CrHfCN (P3m1, trigonal) was studied in HSE06 hybrid DFT, where its largest local magnetic moment (spin contribution) equals 2.698 μ_B.
YTiSi2O7 (C2, monoclinic) was studied in TASK, where its largest local magnetic moment (spin contribution) equals 0.945 μ_B.
trirutile Ta2VO6 was studied in r2SCAN+D3(BJ) (remark: not the ground state), where its largest local magnetic moment (spin contribution) equals 2.217 μ_B.
MnWO4 (Cmcm, orthorhombic) was studied in MS-PBEl (remark: not the ground state), where its largest local magnetic moment (spin contribution) equals 4.520 μ_B. In experiments on MnWO4 (P2/c), the ordered moment is 4.6 μB (for Mn, at a low temperature, by neutron powder diffraction, on a polycrystal).
Within r2SCAN meta-GGA, Cu substituting for Ni in BaCo3NiO8 (R-3m) (1 in 4) is found to have a largest local magnetic moment (spin contribution) of 0.978 μ_B.
Within r2SCAN meta-GGA, Ba2OsInO6 (Fm-3m, cubic) (remark: not the ground state) is found to have a largest local magnetic moment (spin contribution) of 1.601 μ_B.
Within HLE16, SmScO3 (Pnma) is found to have a largest local magnetic moment (spin contribution) of 5.571 μ_B.
Within HSE06 hybrid DFT, a (001) surface slab of RbTiSe2 (thickness ≈ 8 Å, indices referred to the ordered cell, S substituted for the outermost Se) is found to have a largest local magnetic moment (spin contribution) of 0.769 μ_B.